Ti2TaNbO8 [Pm], +0.8% biaxial strain in the (100) plane / GGA-PBEsol / volume 11.1 Å³/atom
Al8P7N [R3m] / MACE-MPA-0 (machine-learned potential) / volume 19.4 Å³/atom
CdSnHg2Se4 [Pmmm], (001) in-plane biaxial strain of -3% / MACE-MPA-0 (machine-learned potential) / volume 24.4 Å³/atom
Sn3PbSe2Te2 [I4/mmm], (001) in-plane biaxial strain of +1.5% / DFT-LDA / volume 29.2 Å³/atom
K3NaCrCl6 [R-3m], pressure: 8 GPa / GGA-PBEsol / volume 21.7 Å³/atom
NiAs-type MoN [P63/mmc], -0.75% uniaxial strain along [1-100] / GGA-PBE / volume 10.0 Å³/atom [expt.: unstrained MoN (P63mc): volume 10.01 Å³/atom (diffraction)]
MnFeCo2 [P2/m] / MEAM (force field) / volume 11.4 Å³/atom
Pd2NiGe2Si [P-4m2], (001) in-plane biaxial strain of -3.6% / GGA-PBEsol / volume 14.0 Å³/atom
OsSeTe [Pmn21] / GGA-PBE / volume 21.3 Å³/atom
rutile VO2 [P42/mnm], (110) in-plane biaxial strain of -2.4% / PET-OMat-S (machine-learned potential) (remark: doubtful: it relaxed to a cell whose proportions differ from the given one's by over 8%) / volume 9.9 Å³/atom [expt.: unstrained VO2 (P42/mnm): volume 9.77 Å³/atom (diffraction)]
Au3Ag3In2 [Pmm2] / GGA-PBEsol / volume 18.2 Å³/atom
ordered Ba0.5Sr0.5HfO3 [P4/mmm], +1.2% strain applied along the [110] axis / GGA-PBEsol / volume 14.1 Å³/atom
SnPtS2Se2 [C2/m] / r2SCAN+rVV10 / volume 23.3 Å³/atom
Ba2CaOsO6 [Fm-3m], +0.75% biaxial strain in the (111) plane / PET-OMat-S (machine-learned potential) / volume 15.2 Å³/atom [expt.: unstrained Ba2CaOsO6 (Fm-3m): volume 14.60 Å³/atom (diffraction)]
diamond cubic Si / GGA-PBE / volume 20.4 Å³/atom [expt.: volume 20.02 Å³/atom (298 K, diffraction)]
face-centered cubic Y / GGA-PBEsol / volume 30.7 Å³/atom [expt.: Y (P63/mmc): volume 33.18 Å³/atom (diffraction)]